DFT-r2SCAN run on Si5Ge7 (Cm, #8) finished: calculated VBM–CBM gap = 0.4 eV
DFT-PBE run on Mg8Ni4C (Fd-3m, #227) finished: a-axis lattice constant = 11.88 Å
rev-vdW-DF2 run on WSeTe (P-3m1, #164), P-3m1 order with 0% unlike pairs finished: average volume per atom = 23 Å³/atom
DFT-PBEsol run on AuCuSn2 (P-3m1, #164) finished: c13 = 63.65 GPa, c33 = 174.0 GPa, c44 = 43.39 GPa
DFT-PBE run on Hf2CoPtSi4 (Pm, #6), +1.5% biaxial strain in the (001) plane finished: electronic density of states near the Fermi level (within about 0.2 eV) = 0.407 states/eV per atom
DFT-PBEsol run on clinocervantite (antimony tetroxide) finished: smallest first-neighbour distance of antimony = 1.989 Å, longest Sb bond length in the first coordination shell = 2.210 Å
DFT-PBEsol run on Ag3Cu2NiSn2 (Amm2, #38), -2.25% biaxial strain in the (010) plane finished: longest Cu bond length in the first coordination shell = 3.217 Å, εzz (z normal to the (010) plane) = 3.387 %
DFT-PBE run on Al3P2As (P3m1, #156) finished: hole effective mass (harmonic mean over directions) = 0.309 m0, modulus of rigidity (Hill average) = 44.47 GPa, modulus of elasticity (Hill average) = 111.9 GPa, c11 = 144.7 GPa, c12 = 47.89 GPa
MEAM (force field) run on Fe2Co3Ni2 (I4mm), +1.2% uniaxial strain along [110] finished: strain energy Es = 0.672 meV atom⁻¹, applied uniaxial stress (σ > 0 for tension) = 1.615 GPa
GFN1-xTB (tight binding) run on ordered Sn0.1Si0.4Ge0.5 (R3m, #160) finished: lowest zone-centre optic mode frequency (negative when imaginary) = 32.37 cm-1
DFT-r2SCAN run on Pd4Ni3 (R-3m, #166), spins alternating (11-20) planes finished: max. atomic spin moment ms = 1.138 μ_B
GFN1-xTB (tight binding) run on Ti6CN5 (P2/m, #10), +3% uniaxial strain along [010] finished: strain energy Es = 7.419 meV atom⁻¹, applied uniaxial stress (σ > 0 for tension) = 7.624 GPa
DFT-PBE run on ordered Mg0.5Hg0.5S0.75Se0.25 (R3m, #160), on the lattice of Cd2Hg2S3Se finished: hole effective mass (harmonic mean over directions) = 0.234 m0
PBE+D3(BJ) run on vanadium diselenide (P-3m1, #164) (remark: not the ground state) finished: lowest zone-centre optic mode frequency (negative when imaginary) = 147.8 cm-1
DFT-PBE run on AlCu (Pm-3m), at 8 GPa finished: a-axis lattice constant = 2.930 Å, ρ = 5.973 g/cm³, ⟨dNN⟩ = 2.538 Å, smallest first-neighbour distance of aluminum = 2.538 Å, longest Al bond length in the first coordination shell = 2.538 Å, relative volume variation = -5.542 % [measured: AlCu (η, C2/m) at ambient pressure: density = 5.31 g/cm³]
HSE06@PBE run on NaAg2SbS4 (I-42m, #121) finished: calculated VBM–CBM gap = 1.6 eV
DFT-r2SCAN run on ReMoS2Te2 (P3m1, #156), +2% biaxial strain in the (0001) plane, other dimensions held finished: electronic density of states near the Fermi level (within about 0.2 eV) = 0.482 states/eV per atom
DFT-PBEsol run on B4N2AsP (P1, #1), -1% uniaxial strain along [001] finished: average volume per atom = 10 Å³/atom
PET-OMAD-S+D3(BJ) (machine-learned potential) run on In4Se3S (P3m1), P3m1 order with 0% unlike pairs finished: E_f = -0.5 eV per atom
PET-OMat-S (machine-learned potential) run on SrScC4 (C2/m) finished: modulus of rigidity (Hill average) = 33.98 GPa, modulus of elasticity (Hill average) = 89.26 GPa
MACE-MPA-0 (machine-learned potential) run on Ta3VO10 (Pm, #6), at 20 GPa finished: average volume per atom = 13 Å³/atom
DFT-PBE run on zinc telluride (P6222, #180) finished: compression modulus = 48 GPa [measured: ZnTe (F-43m): bulk modulus = 51 GPa]
DFT-r2SCAN run on Mg2CdCaS4 (Cm) finished: electron band mass = 0.28 m0
DFT-PBEsol run on HfWFe2 (P4/mmm, #123) finished: electronic density of states near the Fermi level (within about 0.2 eV) = 0.799 states/eV per atom, mean Fermi speed = 3.148 10⁵ m/s, electron spin polarization in an energy window around EF = 62.38 %, max. atomic spin moment ms = 1.085 μ_B
MACE-MPA-0+D3(BJ) (machine-learned potential) run on 2H-silicon carbide finished: average volume per atom = 10 Å³/atom [measured: volume = 10.34 Å³/atom (diffraction)]
DFT-PBEsol run on ordered Ge0.875Si0.125 (Pmm2, #25) finished: average volume per atom = 23 Å³/atom
DFT-PBE run on Mo6NiRh (Pm-3), +2% biaxial strain in the (110) plane finished: average volume per atom = 15 Å³/atom
PET-MAD-S 1.6+D3(BJ) (machine-learned potential) run on MgZnO2 (P-4m2), +1.2% biaxial strain in the (100) plane finished: average volume per atom = 12 Å³/atom
DFT-PBE run on CdMnSe2 (R-3m, #166), +1.5% uniaxial strain along [0001] finished: electronic density of states near the Fermi level (within about 0.4 eV) = 0.156 states/eV per atom, max. atomic spin moment ms = 4.253 μ_B, strain energy Es = 1.188 meV atom⁻¹, applied uniaxial stress (σ > 0 for tension) = 1.106 GPa
RPBE run on NbNi3 (Pm-3m, #221) finished: electronic density of states near the Fermi level (within about 0.2 eV) = 1.648 states/eV per atom, mean Fermi speed = 1.528 10⁵ m/s, electron spin polarization in an energy window around EF = 38.38 %, max. atomic spin moment ms = 0.286 μ_B
PET-OMat-S+D3(BJ) (machine-learned potential) run on Ga2SeS (P-6m2) finished: compression modulus = 34 GPa
DFT-PBEsol run on ordered CaZr0.5Ti0.5O3 (P4mm, #99), on the lattice of Sr2ZrTiO6 finished: ⟨dNN⟩ = 2.045 Å, mean radius of the first coordination shell around the calcium site = 2.747 Å